Formula	Space group	Functional	Remark	Result	measured
rutile GeO2	P42/mnm	G0W0 with the Wannier-Mott model (from r²SCAN)	with the binding by the Wannier-Mott model	computed optical band gap (G0W0-BSE) 4.21 eV; lowest direct exciton energy (G0W0+BSE) 4.21 eV	band gap 4.68 eV (rutile, 10 K, optical absorption)
orthorhombic silicon diphosphide	Pbam	G0W0 with the Wannier-Mott model (from r²SCAN)	with the binding by the Wannier-Mott model	computed optical band gap (G0W0-BSE) 2.06 eV; lowest direct exciton energy (G0W0+BSE) 2.07 eV	optical gap 1.89 eV (300 K, optical absorption)
wurtzite carborundum	-	G0W0 with the Wannier-Mott model (from r²SCAN)	estimated for the indirect exciton, with the direct one at 5.34 eV, and with the binding by the Wannier-Mott model	computed optical band gap (G0W0-BSE) 3.45 eV	band gap 3.3 eV (2H, indirect)
BaSn3O4	P21/c	G0W0 with the Bethe-Salpeter equation (from r²SCAN)	-	computed optical band gap (G0W0-BSE) 2.22 eV; lowest direct exciton energy (G0W0+BSE) 2.29 eV; computed exciton binding energy E_b accounted for in the optical band gap 0.34 eV	-
CaSnF6	R-3	G0W0 with the Bethe-Salpeter equation (from r²SCAN)	-	computed optical band gap (G0W0-BSE) 8.27 eV; lowest direct exciton energy (G0W0+BSE) 8.29 eV; computed exciton binding energy E_b accounted for in the optical band gap 2.39 eV	-
YAsO3	P21/m	G0W0 with the Bethe-Salpeter equation (from r²SCAN)	estimated for the indirect exciton, with the direct one at 4.19 eV	computed optical band gap (G0W0-BSE) 4.09 eV	-
Ba2SrWO6	C2/m	G0W0 with the Bethe-Salpeter equation (from r²SCAN)	estimated for the indirect exciton, with the direct one at 3.94 eV	computed optical band gap (G0W0-BSE) 3.81 eV	-
CaGeO3 perovskite	Pnma	G0W0 with the Bethe-Salpeter equation (from r²SCAN)	estimated for the indirect exciton, with the direct one at 4.27 eV	computed optical band gap (G0W0-BSE) 4.21 eV	-